At the r²SCAN level, FeIr4 (R-3m, No. 166) shows a density of electronic states g(E) within roughly 0.2 eV on either side of the Fermi level of 0.897 states/eV per atom, a near-EF spin polarization of -12.81 % and a highest spin moment of any atom of 3.065 μB.
At the WC level, BaPtZnAl2 (I4mm, No. 107) shows a calculated band-gap energy of 0.0 eV.
At the HSE level, Cu3Sn (P63/mmc, No. 194) (+2.25% shear strain between [1-100] and [11-20]) (remark: without LO-TO splitting) shows a maximum zone-center phonon frequency (no LO-TO splitting) of 204 cm^-1.
According to HSE, Sc4RhIn (P4/mmm, No. 123) has a density of electronic states g(E) within roughly 0.2 eV on either side of the Fermi level of 0.392 states/eV per atom, a near-EF spin polarization of 14.71 % and a highest spin moment of any atom of 0.589 μB.
At the PET-OMAD-S (machine-learned potential) level, InGaPBi (P2221, No. 17) shows a volume of 28 Å^3/atom.
At the OFR2 level, LiPd2In (Fm-3m, No. 225) shows a density of electronic states g(E) within roughly 0.2 eV on either side of the Fermi level of 0.421 states/eV per atom and a mean Fermi speed of 7.396 10⁵ m/s.
At the HISS level, Zn2Sn2Bi2PAs (P1) shows a formation energy referenced to the C2 phases of Zn2Sn2P3As and Zn2Sn2Bi3As of 19.26 meV/atom.
According to HSE06@PBE, hexagonal Li3P (P63/mmc) has a calculated band-gap energy of 1.3 eV.
According to PET-MAD-S 1.6 (machine-learned potential), Y2Pt2Zn (Immm, No. 71) has a formation energy from the elements of -1.1 eV atom⁻¹.
According to r²SCAN+D3(BJ)-ATM, Hg3SSe2 (P3m1, No. 156) has a volume of 28 Å^3/atom.
According to HSE, TiRu3 (Pm-3m, No. 221) has a density of electronic states g(E) within roughly 0.2 eV on either side of the Fermi level of 0.818 states/eV per atom and a mean Fermi speed of 6.084 10⁵ m/s.
At the rev-vdW-DF2 level, Na3Hg2In3Te8 (P-4) (at 1.5 GPa) shows a volume of 36 Å^3/atom.
According to r²SCAN, Mg2ZnC3N6 (C2/m, No. 12) has a lattice parameter a of 5.635 Å, a lattice constant b of 9.759 Å, a unit-cell edge length c of 5.058 Å, a mass density of 3.008 g/cm^3, a mean nearest-neighbour distance of 1.465 Å and a β angle of the conventional unit cell of 111.7 degrees.
Measurements on AgVO3 (C2/c) find a highest zone-centre phonon of 930 cm⁻¹ (powder, ATR-FTIR). According to GGA-PBEsol, AgVO3 (Cm, No. 8) (remark: without LO-TO splitting) has a maximum zone-center phonon frequency (no LO-TO splitting) of 938 cm^-1.
According to HSE, La2Au (P-3m1) (on the lattice of La2Ir) (remark: doubtful) has a mean Fermi speed of 2.405 10⁵ m/s.
At the r²SCAN level, V2Ni (Fmmm, No. 69) shows a softest optical mode frequency at q = 0 (negative if unstable) of 144.5 cm^-1.
According to LDA, GeNb3C3Sn (Pmm2, No. 25) (+0.5% biaxial strain in the (001) plane) has a density of electronic states g(E) within roughly 0.2 eV on either side of the Fermi level of 0.509 states/eV per atom.
At the r²SCAN level, MgGeP2 (P-4m2) (-1.5% uniaxial strain along [100]) shows an energy difference ΔE with respect to the unstrained lattice of 1.907 meV/atom and a uniaxial tensile stress (negative in compression) of -1.827 GPa.
According to r²SCAN, YTlSSe (P-6m2, No. 187) (-3.6% uniaxial strain along [0001]) has a volume of 27 Å^3/atom.
At the r²SCAN level, SrNi (P63/mmc, No. 194) (on the lattice of BaNi) shows a highest spin moment of any atom of 0.707 μB.
At the HISS level, Li2CdSnTe3Se (Cm, No. 8) shows a calculated band-gap energy of 1.9 eV.
At the vdW-DF3-opt1 level, Ga4S4TeSe (Imm2, No. 44) (remark: doubtful) shows a directionally averaged hole effective mass (harmonic mean) of 0.582 m_0.
According to WC, Mg2PbS3 (P-3m1, No. 164) has a calculated lowest direct band-gap energy E_dir of 1.782 eV.
According to HSE, Zn3SSe2 (I-4m2, No. 119) (+2.4% biaxial strain in the (001) plane, other dimensions held) has a calculated band-gap energy of 2.5 eV.
According to optB86b-vdW, HfAuIn (P4/nmm) has a density of electronic states g(E) within roughly 0.2 eV on either side of the Fermi level of 0.374 states/eV per atom.
At the LDA level, NbPd2 (Immm) (remark: doubtful: it includes the strain energy of another functional's geometry) shows a formation energy from the elements of -0.5 eV atom⁻¹.
At the r²SCAN level, CsZnAs (P-6m2, No. 187) shows a lattice thermal conductivity at 300 K, averaged over x, y and z of 3.106 W/mK, an in-plane (⊥ c) lattice thermal conductivity at 300 K of 3.798 W/mK, a κL along the c axis at 300 K of 1.722 W/mK and a mean κ_lat of the monoisotopic crystal at T = 300 K of 3.146 W/mK.
According to r²SCAN, KRbNa2ZrS3Se (Cm) has an orientationally averaged refractive index in the long-wavelength limit of 1.696.
At the OFR2 level, Ta5Pd2 (I4/mmm, No. 139) (+2.4% biaxial strain in the (001) plane) shows a density of electronic states g(E) within roughly 0.2 eV on either side of the Fermi level of 0.895 states/eV per atom, an energy difference ΔE with respect to the unstrained lattice of 15.51 meV/atom and a mean in-plane stress σ∥ (positive = tensile) of 5.623 GPa.
According to Stillinger-Weber (force field), Hg4SSe3 (P-4m2, No. 115) has a Hill shear modulus of 19.97 GPa, a Hill-averaged Young's modulus of 53.46 GPa, an elastic tensor component C11 of 84.54 GPa, an elastic tensor component C12 of 36.17 GPa, an elastic tensor component C13 of 45.27 GPa and an elastic tensor component C33 of 75.12 GPa.
According to HSE12s, CaZnP (C2/m, No. 12) has a vt (polycrystal) of 3.108 km/s and a ΘD (elastic) of 369.7 K.
At the HISS level, Mg3Cd2ZnSe6 (P3m1, No. 156) (on the lattice of Mg3Cd2ZnS6) shows a calculated band-gap energy of 2.9 eV.